Simulation summary

Formula & Space group & System & lab value & Theory & Remark & Result \\
\hline
GeCrTe₃ & - & Al_Ge in a sheet, sublattice concentration 1/6 & - & LAK & doubtful: the moment doesn't fit the electron count, so bands are partly filled on this k-mesh & total spin moment per cell 18 Bohr magnetons; maximum site-projected spin moment 3.231 Bohr magnetons \\
In3PAsSb & Imm2 & (010) surface, 4.4 Å film & - & HSE06 & - & computed E_g 1.70 eV \\
PdPtGeSi & No. 11 & - & - & PBE & - & electronic density of states near the Fermi level (within about 0.2 eV) 0.262 states/eV per atom \\
LaYO₃ (lanthanum yttriate) & No. 11 & (0 1 0) facet, thickness t = 3.8 Å & - & PBE0@PBE & - & computed E_g 5.31 eV \\
wurtzite mercury(II) telluride(10-10) & - & thickness t = 8.0 Å & bulk HgTe (zincblende, F-43m): band gap = 0.0 eV (298 K, zero-gap, direct) & HSE03 & - & computed minimum vertical band gap 1.133 eV \\
Al₂In₂Se₃Te₃ & - & neutral Te_In (5-fold site) in a sheet, 20-atom host supercell, chemical potentials taken from the elemental phases & - & PBE & - & E_f 1.44 eV \\
Ga₆PN₅ & No. 157 & - & - & HSE06@PBE & - & computed E_g 2.45 eV \\
scheelite-type silver pertechnetate & - & - & - & HSEsol & - & computed E_g 3.10 eV \\
ZrLaBr₂ & No. 160 & - & - & PBE+D3(BJ) & - & average volume per atom 28.8 Å³ per atom \\
TaSiC₂ & No. 156 & - & - & r2SCAN & - & formation energy from the elements -0.11 eV atom⁻¹ \\
B20 AlPt(1 1 0) & No. 198 & thickness t = 3.4 Å & - & r2SCAN & - & electronic density of states near the Fermi level (within about 0.2 eV) 0.568 states/eV per atom \\
NbTaHfC₃ & No. 156 & neutral Ta_Hf, 24-atom host supercell, chemical potentials taken from the elemental phases & - & PBEsol & - & E_f 0.76 eV \\
GeSb2Se4 & - & sheet, under +2.4% of biaxial strain in its plane & - & LDA & - & computed highest occupied to lowest unoccupied eigenvalue gap 0.000 eV \\
Pb₄S₂SeTe & No. 160 & neutral S_Se, (0001) biaxial strain ε = -2%, 32-atom cell, relative to the pure elements & - & PET-OMat-S (machine-learned potential) & - & E_f 0.04 eV \\
Pd₄S (tetrapalladium sulfide) & No. 114 & - & formation enthalpy = -69.036 kJ/mol (298 K) & rev-vdW-DF2 & doubtful: it includes the strain energy of another functional's geometry & formation energy from the elements -0.20 eV atom⁻¹ \\
Al₂CuCo & No. 123 & neutral v_Co, 32-atom host supercell & - & PBEsol & doubtful & total spin moment per cell 0.003 Bohr magnetons \\
MgGePb₂N₄ & No. 82 & Ag_Ge, sublattice concentration 1/4 & - & PBE+D3 & - & ΔE_sub 3.21 eV \\
WNbO₄(1 0 0) & No. 65 & thickness t = 7.0 Å & - & PBEsol & - & WF 5.24 eV \\
C11b niobium disilicide(0 0 1) & - & thickness t = 16.4 Å & - & PBEsol & - & electronic density of states near the Fermi level (within about 0.2 eV) 0.325 states/eV per atom \\
Pb₂SSe & No. 160 & - & PbS0.5Se0.5 (alloy, Fm-3m): band gap = 0.33 eV (300 K) & PBEsol & doubtful: the gap is so narrow that the bands may be crossed or inverted & computed minimum vertical band gap 0.096 eV \\
AlGaAsSb & No. 25 & - & - & PBE & - & cell parameter a 4.233 Å; unit cell dimension b 4.240 Å; lattice parameter c 5.972 Å \\
AlGa₃N₄ & No. 156 & Mg_Al, sublattice concentration 1/4 & - & PBE & doubtful: it includes the strain energy of another functional's geometry & ΔE_sub 2.90 eV \\
Al₂CuAg(1 0 0) & No. 44 & thickness t = 4.4 Å & - & PBE & - & WF 4.40 eV \\
pilsenite (Bi₄Te₃) & - & (11-20) facet, thickness t = 6.7 Å & - & PBEsol & - & WF 4.35 eV \\
Te₂GeO₆(0 1 0) & No. 14 & thickness t = 10.3 Å & - & PBEsol & - & electron affinity χ 4.27 eV \\
Sn₂Si₃CGe₄ & No. 8 & - & - & PET-MAD-S 1.6 (machine-learned potential) & - & average volume per atom 21.1 Å³ per atom \\
Li₂CaGeO₄ (lithium calcium germanate) & No. 121 & (1 0 0) facet, thickness t = 12.8 Å & - & PBE & - & electron affinity χ 3.40 eV \\
Ga2AlAs2Sb & P3m1 & - & - & optB88-vdW & doubtful: it includes the strain energy of another functional's geometry & formation energy from the elements -0.34 eV atom⁻¹ \\
MoSeTe & No. 164 & two-dimensional (2D) nanosheet, layer count 1 & - & HSE06@PBE & doubtful & electron affinity χ 3.06 eV \\
In₃AsSb₂ & No. 156 & neutral v_As, 24-atom host supercell & - & PBEsol & - & average outward relaxation of the first-neighbor shell around the defect -0.284 Å; displacement d_max of the most displaced host atom 1.032 Å \\
AlSb (aluminium antimonide) & No. 63 & (1 1 0) facet, thickness t = 16.7 Å & bulk AlSb (F-43m): band gap = 1.6 eV & PBEsol & - & computed E_g 0.00 eV \\
alpha-zirconium monosilicide(0 1 0) & - & thickness t = 9.5 Å & - & PBE & - & nearest-neighbor distance averaged over all atoms 2.566 Å; film thickness (nucleus to nucleus) 7.714 Å; minimum atomic pair distance r_min 2.416 Å \\